First-principles data

Calculations on monoclinic SrTe6Y5 (space group C2/m, no. 12) with r2SCAN+rVV10 yield a volume of 29.9 Å³ per atom.
With r2SCAN+rVV10, we obtain for triclinic Ag2Cl6INa (space group P1, no. 1) a volume of 26.2 Å³ per atom.
Calculations on Co4InO8 (space group C2/m) with r2SCAN+U yield a volume of 10.7 Å³ per atom.
Calculations on monoclinic ErH2O4Y (space group Pm, no. 6) with r2SCAN yield a volume of 10.8 Å³ per atom.
With r2SCAN, we obtain for orthorhombic CdP14Sn (space group Pnma, no. 62) a volume of 22.5 Å³ per atom.
With r2SCAN, we obtain for CsAs3O8 (space group C2/c) a volume of 14.7 Å³ per atom. In experiments on it, the volume is 14.53 Å³/atom (293 K, diffraction).
Calculations on tetragonal Al2Cu2MgPd2Zr (space group P-4m2, no. 115) with r2SCAN yield a volume of 15.3 Å³ per atom.
Calculations on Sr3Ca12Zn (space group P4/mmm) with r2SCAN yield a volume of 42.6 Å³ per atom.
With r2SCAN, we obtain for FePd12Sb3 (space group P4/mmm) a volume of 15.8 Å³ per atom.
Calculations on monoclinic La6PtRh3 (space group P2_1/m, no. 11) with r2SCAN yield a volume of 28.9 Å³ per atom.
With r2SCAN, we obtain for orthorhombic AlAs2Ni5 (space group Immm, no. 71) a volume of 12.6 Å³ per atom.
With r2SCAN, we obtain for HfNi15Al4 (space group P4/mmm) a volume of 11.3 Å³ per atom.
Calculations on Ba4Th3PuN8 (space group R-3m) with r2SCAN yield a volume of 19.5 Å³ per atom.
With r2SCAN+rVV10, we obtain for orthorhombic Ba3OSi (space group Imma, no. 74) a volume of 30.3 Å³ per atom.
Calculations on tetragonal Fr3RbTe2 (space group P-4m2, no. 115) with r2SCAN+rVV10 yield a volume of 58.5 Å³ per atom.
With r2SCAN, we obtain for Sr5Zn2Sn5 (space group C2/m) a volume of 31.8 Å³ per atom.